Task: estimate the PET-MAD-S 1.6 (machine-learned potential) result for SnSiGe2 (No. 122) (-3% biaxial strain in (001), no Poisson relaxation).
Answer: lowest optical phonon at the zone centre (negative if imaginary) 65.52 cm⁻¹

Q: What does PBEsol give for SnSi3 (No. 160) (+1.5% axial strain in the [11-20] direction)?
A: The lowest optical phonon at the zone centre (negative if imaginary) is 72.11 cm⁻¹.

Q: What does PET-MAD-S 1.6+D3(BJ) (machine-learned potential) give for GaScYN3 (No. 47)?
A: The lowest optical phonon at the zone centre (negative if imaginary) is -160.1 cm⁻¹.

Task: estimate the PET-OMat-S (machine-learned potential) result for Al2Au2Th (No. 129) (+0.75% equibiaxial strain in (110)).
Answer: lowest optical phonon at the zone centre (negative if imaginary) 54.90 cm⁻¹

Task: estimate the LDA result for Bi2Cd2Te5 (No. 164).
Answer: lowest optical phonon at the zone centre (negative if imaginary) 21.27 cm⁻¹

Task: estimate the PBEsol result for alpha-quartz GeO2 (No. 154).
Answer: lowest optical phonon at the zone centre (negative if imaginary) 120.4 cm⁻¹, mean electronic relative permittivity 3.176 and long-wavelength refractive index (mean over directions) 1.782
Experimentally, it has a refractive index of 1.735 (quartz). Experimentally, GeO2 (P42/mnm) has an electronic permittivity of 4.1 (in the basal plane).

Task: estimate the GFN1-xTB (tight binding) result for osbornite (TiN) (-4.5% equibiaxial strain in (001)).
Answer: lowest optical phonon at the zone centre (negative if imaginary) 176.3 cm⁻¹

Task: estimate the PET-OMat-S (machine-learned potential) result for ZnCuSc (No. 63).
Answer: lowest optical phonon at the zone centre (negative if imaginary) 77.96 cm⁻¹